According to r²SCAN, Ca2InAlS5 (space group Cmc21) has an energy above hull (E_hull) of 37 meV/atom, a cohesive energy of 4.40 eV atom⁻¹ and a density of 3.26 g/cm3.

According to r²SCAN, tetragonal AgGa₅Se₄S₄ (space group P4̄2m, no. 111) has a magnitude of CQ(S) of 17.9 MHz and a highest nuclear quadrupole resonance frequency of sulfur of 8.94 MHz.

At the r²SCAN+rVV10 level, TiMo2Te6 (space group C2/m) shows a 3d orbital population per Ti atom (occupied states) of 2.8, a centre of gravity of the occupied Ti 3d states with respect to the Fermi energy of -2.33 eV, a 4d orbital population per Mo atom (occupied states) of 5.4, a centre of gravity of the occupied Mo 4d states with respect to the Fermi energy of -2.58 eV, a 5s orbital population per Te atom (occupied states) of 1.8 and a centre of gravity of the occupied Te 5s states with respect to the Fermi energy of -11.35 eV.

According to r²SCAN+U, hexagonal Li₂Fe₃SbO₈ (space group P6₃mc, no. 186) has an in-plane (ab) hole effective mass of 1.6 m0 and a hole eff. mass (c direction) of 32 m0.

At the r²SCAN level, Rb2Mg(SO4)2·6H2O (space group P21/c) shows an energy above hull (E_hull) of 0.0 meV/atom, a cohesive energy of 3.98 eV atom⁻¹ and a density of 2.41 g/cm3. In the lab, it shows a density of 2.38 g/cm³ (monoclinic Tutton's salt, single crystal).

According to r²SCAN, cubic TiV₂Al (space group F4̄3m, no. 216) has a magnetic moment at the Ti site of -0.52 μB.

At the r²SCAN level, hexagonal ErNi₄B (space group P6/mmm, no. 191) shows an unscreened free-carrier plasma energy ħω_p of 3.74 eV, a lowest of the three principal unscreened plasma energies of 2.94 eV, a ħω of the lowest plasmon of 14.92 eV, a plasmonic figure of merit −ε′/ε″ at 633 nm of 0.21, a solar-weighted absorptance of an optically thick sample of 37 % and a light transmittance τv of a 10 nm layer of 20 %.

According to r²SCAN, trigonal KIrAsO₆ (space group P312, no. 149) has a magnitude of CQ(As) of 18.0 MHz, a highest nuclear quadrupole resonance frequency of arsenic of 9.02 MHz, a principal component of the electric field gradient at the oxygen site of 8.16 ×10²¹ V/m², an O quadrupolar asymmetry parameter ηQ of 0.76, a magnitude of CQ(O) of 5.05 MHz and a highest nuclear quadrupole resonance frequency of oxygen of 1.39 MHz.

According to r²SCAN+rVV10 shifted to the HSE06 gap, hexagonal LuHI₂ (space group P6₃/mmc, no. 194) has a refractive index n (λ → ∞) of 2.34, an ε_inf of 5.48, an index of refraction at 589 nm of 2.44, a birefringence Δn at long wavelengths of 0.026, a double refraction for 589 nm light of 0.040 and a constringence of 18.

At the HSE06 level, orthorhombic KCuThS₃ (space group Cmcm, no. 63) shows a computed energy band gap of 2.99 eV. As measured, it has a band gap of 2.95 eV (optical measurement).

At the r²SCAN level, tetragonal BaNiZnGa₂ (space group P4/mmm, no. 123) shows a formation enthalpy of -0.32 eV atom⁻¹.

According to r²SCAN, orthorhombic Sr₃Sn₄ (space group Cmcm, no. 63) has a bare plasma frequency ωpl of 2.24 eV, an rms electron group velocity at EF of 3.86 ×10⁵ m/s, a ρ0 × λ of 44.1 ×10⁻¹⁶ Ω m², a minimum plasma frequency of 1.56 eV, a ħω_p (max) of 2.79 eV and a ρ × λ (best axis) of 31.9 ×10⁻¹⁶ Ω m².

At the r²SCAN level, ζ-MnZn₁₃ shows a ρλ product along the least favorable axis of 42.2 ×10⁻¹⁶ Ω m².

According to r²SCAN, tetragonal Zr₄CuP (space group P4/mcc, no. 124) has a G-modulus of 50.4 GPa, a Young's modulus E of 133 GPa, a Poisson ratio of 0.32, a density of 6.75 g/cm3, a B of 127 GPa and a universal anisotropic index of 0.38.

According to r²SCAN+rVV10, monoclinic KBiGeS₄ (space group P2₁/c, no. 14) has a conduction-band density-of-states effective mass of 0.90 m0, a 300 K effective density of conduction-band states NC of 2.1e+19 cm⁻³, a splitting between the lowest and second-lowest conduction bands of 0.00 eV, an effective mass (holes) of 2.3 m0, a mh* (DOS) of 5.6 m0 and a valence band effective density of states Nv at 300 K of 3.3e+20 cm⁻³.

According to r²SCAN+U, CsGaNpBr6 (space group P312) has a formation enthalpy of -1.51 eV atom⁻¹.

According to r²SCAN+U, monoclinic CaFeF₄ (space group C2/c, no. 15) has a magnetization M of 0.67 μ_B/atom.

At the r²SCAN level, orthorhombic Mg₂Ag₈In (space group Imm2, no. 44) shows a shortest Ag–Ag distance of 2.77 Å, a shortest Mg–Ag bond length of 2.77 Å and a shortest Ag–In bond length of 2.86 Å.

At the r²SCAN level, triclinic Ba₄VN₄ (space group P1̄, no. 2) shows an effective electron mass along a direction 13° from [010] of 0.50 m0, an effective mass mn* for electrons 13° away from [11̄1] of 0.97 m0 and an effective mass mn* for electrons 19° away from [101̄] of 1.3 m0.

According to r²SCAN, YPd4Ga6 (space group P-6m2) has an average Bader volume per Y atom of 16.5 Å^3, an average Bader volume per Pd atom of 19.7 Å^3 and an average Bader volume per Ga atom of 14.8 Å^3.

According to r²SCAN, hexagonal YHg₂ (space group P6/mmm, no. 191) has a V/N of 23.8 Å³ per atom. Measurements on it find a volume of 23.23 Å³/atom (diffraction).

At the r²SCAN level, Pd6Ag5Zn (space group Cmmm) shows an average Bader volume per Pd atom of 16.5 Å^3, an average Bader volume per Ag atom of 15.6 Å^3 and an average Bader volume per Zn atom of 11.7 Å^3.

According to HSE06, monoclinic CsBi (space group P2₁/c, no. 14) has a computed energy band gap of 0.71 eV.

According to r²SCAN, orthorhombic BaAuSn (space group Imm2, no. 44) has an average Bader volume per Ba atom of 27.0 Å^3, an average Bader volume per Au atom of 31.4 Å^3 and an average Bader volume per Sn atom of 29.7 Å^3.